DFT results

When B2 RuAl (Pm-3m) is calculated with PBEsol, the V/N is 13.2 Å³/atom. Measurements on RuAl (Pm-3m) find a volume of 13.39 Å³/atom (diffraction). We ran HSE06 on BaBi2ZrO6 (R3) and found that its formation energy from the elements is -2.19 eV atom⁻¹. We ran HSE06 on Al₉In₃N₂ (P3̄m1) and found that its electronic DOS in a window of about ±0.4 eV centered on the Fermi energy is 0.298 states/eV per atom. We ran PBEsol on Li₁₄Mn₂O₉ (P3̄) (+1% (0001) biaxial strain) and found that its magnetization M is 0.40 μB per atom. We ran r2SCANh on PSeSN₃Cl₂ (P1̄) (constrained to the VSeSN₃Cl₂ lattice) and found that its theoretical band gap is 0.99 eV. When IrMo₇ (Fm3̄m) is calculated with SevenNet-0 (machine-learned potential) (remark: without LO-TO splitting), the highest-frequency Γ mode without LO–TO splitting is 139 cm-1. When Cr₃C₂ (Cmcm) (uniaxial [010] strain of +2.4%, laterally clamped) is calculated with optB86b-vdW, the electronic DOS in a window of about ±0.2 eV centered on the Fermi energy is 0.751 states/eV per atom. We ran PBEsol on Li₃Ag₂Cu (Amm2) (-1% (001) biaxial strain) and found that its electronic DOS in a window of about ±0.2 eV centered on the Fermi energy is 0.320 states/eV per atom, its E_strain is 0.826 meV/atom and its mean in-plane normal stress in the tension-positive convention is -0.877 GPa. When Ti₈SiC₃ (R3̄m) is calculated with r2SCAN, the V/N is 14.8 Å³/atom. When Ta₃WTi₂C₆ (P3̄m1) (uniaxially strained by -0.5% along [112̄0]) is calculated with r2SCAN, the electronic DOS in a window of about ±0.4 eV centered on the Fermi energy is 0.314 states/eV per atom, the E_strain is 0.401 meV/atom and the uniaxial stress σ (positive in tension) is -2.586 GPa. When Sn₂WMoTe₈ (P3m1) is calculated with rev-vdW-DF2, the V/N is 27.7 Å³/atom. We ran r2SCAN on LaIrSi (P2₁3) (1 GPa) and found that its unit-cell parameter a is 6.394 angstrom, its density is 9.125 g/cm³, its ⟨d_NN⟩ is 2.595 angstrom, its shortest Ir nearest-neighbour distance is 2.331 angstrom, its longest Ir bond length in the first coordination shell is 2.331 angstrom and its ΔV/V is -0.845 %. In experiments on LaIrSi (cubic LaIrSi type, P213) at ambient pressure, a = 6.377 Å (X-ray powder diffraction). We ran HISS on NbRu₄Al₃ (Cmmm) (-0.8% (100) biaxial strain) and found that its V/N is 13.5 Å³/atom. When InGa₄AlSb₆ (Pmm2) is calculated with HSE06, the formation energy from the elements is -0.24 eV atom⁻¹. When CsNaBi₂Ti₄O₁₂ (Amm2) is calculated with r2SCAN (remark: doubtful), the average electron effective mass is 1.25 m0. We ran HSE06+D3 on Bi3SbSeTe5 (R3m) (at 2 GPa) and found that its theoretical lowest direct band-gap energy E_dir is 0.573 eV. We ran MS1 on Cu2STe (R3m) (at 1.5 GPa) and found that its electronic DOS in a window of about ±0.4 eV centered on the Fermi energy is 0.696 states/eV per atom. We ran MGGAC on V₂Ni₃Zn (P4/mmm) and found that its electronic DOS in a window of about ±0.4 eV centered on the Fermi energy is 0.760 states/eV per atom. We ran HSE06 on Mg2CrTaN4 (P2/m) (-0.75% uniaxial strain along [100]) and found that its longest Mg bond length in the first coordination shell is 2.219 angstrom and its avg. transverse strain ε_T is 0.129 %. When LuHI₂ (P6₃/mmc) is calculated with PET-OMat-S+D3(BJ) (machine-learned potential), the V/N is 24.6 Å³/atom. When Ga₄TeS₃ (Pm) is calculated with LC-ωPBE, the theoretical band gap is 6.65 eV. We ran PBEsol on IrPtAg₂Al₄ (P4mm) (remark: without LO-TO splitting) and found that its highest-frequency Γ mode without LO–TO splitting is 378 cm-1. We ran r2SCAN on BaCrF₆ (Fm3̄m) (parallel (FM) spin order) and found that its magnetization M is 0.25 μB per atom. We ran PBEsol on Cr₆N (P3̄1m) and found that its density is 7.347 g/cm³, its ⟨d_NN⟩ is 1.893 angstrom, its unit-cell parameter a is 4.486 angstrom, its c-axis length is 4.228 angstrom and its d_avg (Cr site to first-shell neighbours) is 1.893 angstrom. When TaP (I41md) (+3% biaxial strain in the (100) plane) is calculated with r2SCAN, the E_strain is 29.63 meV/atom and the mean in-plane normal stress in the tension-positive convention is 10.02 GPa. When Cd₃ZnSSe₃ (P3m1) (uniaxially strained by -0.75% along [11̄00]) is calculated with MACE-MPA-0 (machine-learned potential), the V/N is 27.5 Å³/atom. We ran r2SCAN on Co₄Ag₃ (R3̄m) and found that its V/N is 13.7 Å³/atom. When TaSi₇C₈ (P3m1) is calculated with PET-OMat-S (machine-learned potential), the elastic stiffness c44 is 71.30 GPa, the Voigt-Reuss-Hill Poisson ratio ν_VRH is 0.249, the aggregate compressional wave velocity V_P is 9.050 km s⁻¹, the polycrystalline shear wave velocity is 5.232 km s⁻¹ and the Debye temperature from elastic wave velocities is 778.6 K. We ran r2SCAN on Ga₄PAsSb₂ (Amm2) and found that its theoretical lowest direct band-gap energy E_dir is 0.334 eV. When Hf₆CoSe₂ (P6̄2m) is calculated with PBEsol, the V/N is 18.2 Å³/atom. When Pb3Zn2Te5 (R-3m) is calculated with PET-OMat-S (machine-learned potential) (remark: without LO-TO splitting), the highest-frequency Γ mode without LO–TO splitting is 120 cm-1. When Be₆CdHgSe₈ (F4̄3m) is calculated with LDA, the average electron effective mass is 0.15 m0.